Simulation summary

HSE06 hybrid DFT predicts that Sc(C2H3O3N2)(OH)F in Cc has a net magnetic moment μ of 0.00 μB/atom.

an independent-particle absorption spectrum (r²SCAN+rVV10, shifted to HSE06's gap) gives MgP₄Te in Pmn2₁ a calculated energy of the absorption threshold above the fundamental gap of 0.09 eV, a double refraction for 589 nm light of 0.413 and an optical constant n at 589 nm of 3.63.

r2SCAN meta-GGA gives W2MoReC4 in Amm2 a bulk modulus of 405 GPa.

r²SCAN+U predicts that MnInAsO₆ in P312 (temperature: 300) (remark: without scattering by spins) has a largest eigenvalue of κ_lat (r2SCAN+U, phonon BTE, T = 300 K) of 21.89 W m⁻¹ K⁻¹, a directionally averaged isotopically pure lattice thermal conductivity κ_lat at 300 K from the Boltzmann transport equation with r²SCAN+U of 20.45 W m⁻¹ K⁻¹, a lattice thermal conductivity along the a axis at 300 K from the Boltzmann transport equation with r2SCAN+U of 21.89 W m⁻¹ K⁻¹, a lattice contribution to the thermal conductivity along b at 300 K (Peierls–Boltzmann equation, r2SCAN with a Hubbard U correction) of 21.89 W m⁻¹ K⁻¹ and a r²SCAN+U Boltzmann transport lattice thermal conductivity κ_lat along [001] at 300 K of 17.47 W m⁻¹ K⁻¹.

Boltzmann equation in r²SCAN+rVV10, with Rb's mass set to 132.9 predicts that Cs₂RbBiTe₃ in P2₁3 (temperature: 300, mass of: Rb, mass: 132.9) has an orientation-averaged phonon thermal conductivity at 300 K from the Boltzmann transport equation using r²SCAN and a modified mass for one element of 0.15 W m⁻¹ K⁻¹, a largest principal value of the r2SCAN BTE lattice thermal conductivity tensor at 300 K with the mass of one element artificially altered of 0.15 W m⁻¹ K⁻¹, a r2SCAN BTE phonon thermal conductivity κ_ph in the direction of poorest heat conduction at 300 K, with one element assigned a different mass of 0.15 W m⁻¹ K⁻¹, a lattice thermal conductivity anisotropy κ_max/κ_min at 300 K with one element's mass changed (BTE, r2SCAN) of 1.00, a direction-averaged κ_L at 300 K without isotope scattering (r2SCAN phonon BTE, modified atomic mass for one element) of 0.15 W m⁻¹ K⁻¹ and a mean phonon Γ/ω at 300 K (r2SCAN BTE, atomic mass of one species altered) of 6.84 %.

r²SCAN+rVV10 gives the (100) surface of Zn12GaAl3Sb8Te10 in P1 (remark: may be polar) a specific surface energy of 0.57 J/m².

r²SCAN+rVV10 predicts that the ThPa₂Te₃ (113) surface in Cmcm has a work function of 3.07 eV.

Boltzmann equation in PET-OMat, on a structure that the potential relaxed and DFT didn't predicts that CuPtF₆ in P1̄ (temperature: 300) has a MLIP-BTE average phonon linewidth normalized by frequency at 300 K of 5.95 %, a wave-like tunneling fraction of κ_L at 300 K from the Boltzmann transport equation with a machine learning potential of 12.57 %, a four-phonon scattering fraction for heat-carrying phonons at 300 K (BTE, MLIP) of 11.1 % and a cutoff MFP giving half of the total lattice thermal conductivity at 300 K by the BTE with a machine-learned force field of 9.6 nm.

r²SCAN+rVV10, from the optical spectrum gives K₂AgAu₂ in Immm a free-carrier plasma energy of 4.57 eV.

r²SCAN with independent particles and HSE06's gap, where absorption reaches 1 per μm gives witherite (BaCO₃) (gap: HSE06, wavelength: 589, thickness: 500) (remark: 0.90 eV above the gap) an E(α = 1 μm⁻¹) of 7.19 eV.

Experiment gives GaTe (C2/m) a thermal conductivity of 8 W/(m K) (single crystal, 300 K, laser flash). r²SCAN+rVV10 predicts that monoclinic GaTe has a phononic thermal conductivity κ_ph parallel to the crystallographic a axis at 300 K from the BTE at the r2SCAN level of 2.22 W m⁻¹ K⁻¹, a component of the lattice thermal conductivity tensor along b at 300 K (DFT-r2SCAN, BTE) of 10.20 W m⁻¹ K⁻¹, a c-axis κ_lat at 300 K from first-principles Boltzmann transport (r²SCAN) of 2.76 W m⁻¹ K⁻¹, a phonon mean free path at 50% cumulative lattice thermal conductivity at 300 K (BTE, r2SCAN) of 66.0 nm, an average lattice thermal conductivity κ_L at 300 K without isotope scattering (Boltzmann transport equation, r2SCAN) of 5.49 W m⁻¹ K⁻¹ and a relative weight of four-phonon processes in the scattering of heat-conducting phonons at 300 K (r2SCAN Boltzmann transport) of 8.5 %.

r²SCAN+rVV10 gives Heusler Ni₂TaAl a net magnetic moment μ of 0.00 μB/atom.

DD-RSH-CAM with spin-orbit coupling predicts that CdSn₄Te₅ in P3m1 has a calculated DD-RSH-CAM minimum direct gap minus fundamental gap of 0.00 eV.

r²SCAN+rVV10 gives the LiGeNbO₅ (001) surface in P2₁/c a specific surface energy of 1.15 J/m².

the bands' velocities (r²SCAN, with PBEsol's spin-orbit correction) gives YTh₂H₆ in Immm (spin-orbit: if heavy) a r2SCAN plasma frequency of 3.50 eV.

r2SCAN meta-GGA predicts that the NaCa₃Gd₄Ti₃Ta₄NbO₂₈ (100) surface in P1 has a specific surface energy of 1.29 J/m².

r2SCAN meta-GGA gives the HfTi₂Nb₄Mo (112̄) surface in C2/m a specific surface energy of 2.30 J/m².

r2SCAN meta-GGA gives Ni₂Be₂P in P3m1 a heat of formation of -0.43 eV/atom.

r2SCAN meta-GGA predicts that CaDy₃Ni₆P₆O₂ in Pmma has a mean atomic volume of 14.3 Å³/atom.

DD-r²SCANH with spin-orbit coupling gives BaCaMgWN₄ in P2₁/c a calculated energy gap of 3.63 eV.

HSE06 hybrid DFT gives Pb₂GeTeSe₂ in P3m1 a calculated minimum direct band gap of 0.89 eV.

ensemble Monte Carlo (on r²SCAN's valleys corrected by HSE06) gives NaCuSi₆As₆ in P2/m (bands: hse06, direction: fastest, kelvin: 300, field: 100, length: 50) a peak electron drift velocity of 1.03 10⁷ cm/s, an electric field to reach 90% of the maximum electron drift velocity of 38 kV/cm, an electron drift velocity reduction from E_peak to 2E_peak of 11 %, an electron drift velocity at 100 kV/cm of 0.96 10⁷ cm/s, an ensemble-averaged electron energy at a field strength of 100 kV/cm of 0.206 eV and an electron ⟨v⟩ over the first 50 nm travelled at F = 100 kV/cm of 1.29 10⁷ cm/s.

r²SCAN, for the best-conducting or the mean polarisation gives C₁₇H₅₀Br in P1 (remark: above a zero of ε1 at 0.50 eV that is too damped to count) a lowest plasmon resonance energy (max-conductivity or avg. polarization) of 2.35 eV.

r2SCAN meta-GGA predicts that TiGeO₄ in Cmmm (remark: without LO-TO splitting) has a highest optical phonon frequency at Γ of 826 cm^-1.